Computed values

Task: estimate the DFT-r2SCAN result for Ni3Fe2TeO9 in P63cm, no. 185.
Answer: total magnetic moment per atom 0.27 μ_B/atom

Q: What does DFT-r2SCAN give for strontium hafnate in Pnma, no. 62?
A: The ε_elec from r2SCAN is 4.08.

Task: estimate the DFT-r2SCAN result for RbCu2TaSe4 in Ama2.
Answer: volume per atom 27.0 Å^3/atom
Experimentally, it has a volume of 26.66 Å³/atom (diffraction).

Q: What does DFT-HSE06 give for LuMoO4(IO3) in P3?
A: The computed direct band gap is 5.79 eV.

Q: What does DFT-r2SCAN give for KOsCl6 in I-4?
A: The volume per atom is 29.5 Å^3/atom.

Task: estimate the r2SCAN+rVV10 result for Rb4N5S2(N3) in Pmm2, no. 25.
Answer: E_f -0.35 eV atom⁻¹

Task: estimate the DFT-HSE06 result for B20 RuGe in P213.
Answer: computed direct band gap 0.70 eV
Measurements on it find a band gap of 0.15 eV (B20 cubic, ceramic, electrical resistivity).

Q: What does DD-r2SCANH with spin-orbit coupling give for Mg3CdS4 in Pmn21?
A: The computed electronic band gap is 4.82 eV.

Task: estimate the DFT-r2SCAN result for Mg6WMoO12 in R-3.
Answer: E_f -2.69 eV atom⁻¹

Task: estimate the DFT-r2SCAN result for NiBrCl in Pmn21.
Answer: total magnetic moment per atom 0.00 μ_B/atom

Task: estimate the r2SCAN+rVV10 result for C3PO2 in P1.
Answer: volume per atom 11.6 Å^3/atom

Task: estimate the DFT-r2SCAN result for barium bismuth chromium oxide (Ba3BiCrO3) in P63/m, no. 176.
Answer: volume per atom 24.8 Å^3/atom

Q: What does r2SCANh give for delafossite AgScO2 in R-3m?
A: The computed direct band gap is 4.01 eV, the mass per unit volume is 5.59 g/cc and the energy above the convex hull of competing phases is -32 meV atom⁻¹.

Q: What does DFT-r2SCAN give for ThGeTe in Pnma, no. 62?
A: The total magnetic moment per atom is 0.00 μ_B/atom.

Q: What does DFT-r2SCAN give for barium vanadium sulfide in F222, no. 22?
A: The mass per unit volume is 4.02 g/cc and the cohesive energy (E_coh) is 4.63 eV atom⁻¹.
In the lab, BaVS3 (hexagonal, P63/mmc) shows a density of 4.28 g/cm³ (X-ray diffraction).

Q: What does DFT-r2SCAN give for LiMg2NCl2 in P-3m1?
A: The volume per atom is 14.5 Å^3/atom.

Q: What does DD-r2SCANH with spin-orbit coupling give for gamma-Ge3N4 in Fd-3m?
A: The computed electronic band gap is 3.77 eV.

Q: What does the Hubbard-I limit (on PBEsol, with multiplets scaled to measurement) give for hexagonal europium(III) oxide?
A: The charge transfer energy ΔCT from the occupied bands to the 4f shell is 3.3 eV and the Ln valence from DFT+Hubbard-I is 3.

Task: estimate the PBEsol, fully quasi-harmonic result for Rb2Lu3AuO6 in R-3m.
Answer: mean linear thermal expansion coefficient at room temperature (full QHA, PBEsol) 11.2 ppm/°C

Q: What does DFT-r2SCAN give for ThFe3Co2 in P6/mmm?
A: The total magnetic moment per atom is 1.68 μ_B/atom.

Q: What does DFT-r2SCAN give for ordered Ba0.5Sr0.5Zr0.5Ti0.5N2 in P4mm, no. 99?
A: The mass per unit volume is 5.31 g/cc, the energy above the convex hull of competing phases is 35 meV atom⁻¹ and the cohesive energy (E_coh) is 5.71 eV atom⁻¹.

Q: What does r2SCAN+rVV10 give for Pb2ReO4F3 in P1, no. 1?
A: The volume per atom is 15.1 Å^3/atom.

Task: estimate the DFT-HSE06 result for silver lutetium telluride (AgLuTe2) in P3m1, no. 156.
Answer: computed electronic band gap 1.82 eV

Task: estimate the DFT-r2SCAN result for potassium molybdenum fluoride (KMoF4) in C2/m, no. 12.
Answer: E_f -2.76 eV atom⁻¹